{"formula": "PdInSn", "sg": "F-43m, #216", "xc": "HSE03", "mean atomic volume [Å³ per atom]": 22.2}
{"formula": "TaAuAl", "sg": "I4mm, #107", "xc": "r2SCAN-L", "mean atomic volume [Å³ per atom]": 16.6}
{"formula": "FeB", "sg": "Cmcm", "case": "+2.4% biaxial strain in the (001) plane", "xc": "PBEsol", "mean atomic volume [Å³ per atom]": 7.9, "experiment": "unstrained FeB (Pnma): volume = 8.23 Å³/atom (300 K, diffraction)"}
{"formula": "ZrAuCuZn", "sg": "F-43m, #216", "xc": "HSEsol", "mean atomic volume [Å³ per atom]": 16.0}
{"formula": "InGa5PSb5", "sg": "P3m1, #156", "xc": "r²SCAN", "mean atomic volume [Å³ per atom]": 28.4}
{"formula": "SrCO3", "sg": "R3m", "case": "-2.25% biaxial strain in the (11-20) plane", "xc": "HSE06", "mean atomic volume [Å³ per atom]": 12.7, "experiment": "unstrained SrCO3 (Pnma): volume = 12.76 Å³/atom (diffraction)"}
{"formula": "Ni2Sn", "sg": "Fd-3m, #227", "xc": "SevenNet-0 (machine-learned potential)", "mean atomic volume [Å³ per atom]": 14.1}
{"formula": "PNO", "sg": "I212121, #24", "xc": "HSEsol", "mean atomic volume [Å³ per atom]": 12.4}
{"formula": "In2Ga5As7", "sg": "R3m, #160", "xc": "PBEsol", "mean atomic volume [Å³ per atom]": 24.2}
{"formula": "Na4Cl3Br", "sg": "Pm-3m, #221", "xc": "BEEF-vdW", "mean atomic volume [Å³ per atom]": 24.2}
{"formula": "CaMgSe2", "sg": "P4/mmm, #123", "case": "-1% (100) biaxial strain", "xc": "PBEsol", "mean atomic volume [Å³ per atom]": 22.6}
{"formula": "CuHg2AlSeS3", "sg": "Cm, #8", "xc": "PBEsol", "mean atomic volume [Å³ per atom]": 22.2}
{"formula": "Sc2RuIn", "sg": "P4/mmm", "case": "at 3 GPa", "xc": "mBEEF", "mean atomic volume [Å³ per atom]": 18.8, "experiment": "Sc2RuIn (P4/mmm) at ambient pressure: volume = 19.23 Å³/atom (293 K, diffraction)"}
{"formula": "FePdP", "sg": "P4/nmm, #129", "xc": "SevenNet-l3i5 (machine-learned potential)", "mean atomic volume [Å³ per atom]": 12.5}
{"formula": "BeCd2ZnSe4", "sg": "R3m, #160", "xc": "PBEsol", "mean atomic volume [Å³ per atom]": 23.7}
{"formula": "calcite-type zinc carbonate", "case": "at 4.5 GPa", "xc": "PBEsol", "mean atomic volume [Å³ per atom]": 9.0, "experiment": "ZnCO3 (R-3c) at ambient pressure: volume = 9.39 Å³/atom (diffraction)"}